With r²SCAN, we obtain for CeHf3Si4 (cerium hafnium silicide) in Pm an a of 5.366 Å, a b-axis length of 3.806 Å, a c lattice constant of 7.193 Å, a density ρ of 8.909 g/cm^3, a mean distance to the closest neighbouring atom of 2.613 Å and a β (conventional cell) of 91.21 degrees.

Calculations on MgCdZn2O4 in Amm2 (-0.8% uniaxial strain along [010]) with GGA-PBEsol yield an a of 3.331 Å, a b-axis length of 7.791 Å, a c lattice constant of 8.274 Å, a density ρ of 5.127 g/cm^3, a mean distance to the closest neighbouring atom of 1.988 Å and a shortest Cd nearest-neighbour distance of 2.120 Å.

Calculations on ordered PtSe1.75Te0.25 in Cm with GGA-PBEsol yield an a of 9.802 Å, a b-axis length of 7.594 Å, a c lattice constant of 8.183 Å, a density ρ of 9.914 g/cm^3, a mean distance to the closest neighbouring atom of 2.529 Å and a β (conventional cell) of 126.5 degrees.

With PBE+D3(BJ), we obtain for TiSn3S2Se6 in P3m1 (at 4.5 GPa) an a of 3.666 Å, a c lattice constant of 22.25 Å, a density ρ of 6.039 g/cm^3, a mean distance to the closest neighbouring atom of 2.609 Å, a shortest Sn nearest-neighbour distance of 2.573 Å and a longest Sn bond length in the first coordination shell of 2.673 Å.

With PBE+U, we obtain for In3Mn3V2O14 in P31m an a of 9.520 Å and a c lattice constant of 3.973 Å.

Calculations on TaNbO5 (tantalum niobium oxide) in P2/m (-2.25% [010] uniaxial strain) with GGA-PBEsol yield an a of 5.586 Å, a b-axis length of 3.478 Å, a c lattice constant of 12.03 Å, a density ρ of 5.026 g/cm^3, a mean distance to the closest neighbouring atom of 1.856 Å and a shortest O nearest-neighbour distance of 1.807 Å.

Calculations on SnSiO4 in Cmmm (-0.5% biaxial strain in the (001) plane) with GGA-PBEsol yield an a of 6.244 Å, a b-axis length of 6.405 Å, a c lattice constant of 2.966 Å, a density ρ of 5.901 g/cm^3, a mean distance to the closest neighbouring atom of 1.835 Å and a shortest Si nearest-neighbour distance of 1.752 Å.

Calculations on Li2TaNbO6 (lithium tantalum niobium oxide) in P4/m (6 GPa) with GGA-PBE yield an a of 5.341 Å, a c lattice constant of 3.907 Å, a density ρ of 5.718 g/cm^3 and a mean distance to the closest neighbouring atom of 2.041 Å.

Calculations on NbSi3C2Ge2 in P3m1 (at 6 GPa) with GGA-PBEsol yield an a of 3.000 Å, a c lattice constant of 28.28 Å, a density ρ of 5.222 g/cm^3, a mean distance to the closest neighbouring atom of 2.106 Å, a shortest Si nearest-neighbour distance of 1.817 Å and a ΔV/V of -3.997 %.

Calculations on Zr2WMoN4 (zirconium tungsten molybdenum nitride) in Cm (+0.5% (001) biaxial strain) with r²SCAN yield an a of 12.77 Å, a b-axis length of 3.006 Å, a c lattice constant of 5.106 Å, a density ρ of 9.583 g/cm^3, a mean distance to the closest neighbouring atom of 2.209 Å and a shortest Zr nearest-neighbour distance of 2.242 Å.

With PBE+U, we obtain for Ag2CoVF7 in Imma an a of 7.622 Å, a b-axis length of 10.60 Å and a c lattice constant of 7.735 Å.

With r²SCAN, we obtain for orthorhombic silver sulfate in Fddd an a of 5.560 Å, a b-axis length of 10.97 Å, a c lattice constant of 12.52 Å, a density ρ of 5.424 g/cm^3, a mean distance to the closest neighbouring atom of 1.733 Å and a shortest S nearest-neighbour distance of 1.484 Å. In experiments on it, a = 5.796, b = 10.224, c = 12.667 Å (diffraction, on the paper's own axes) and the density is 5.45 g/cm³ (orthorhombic, 302.4 K).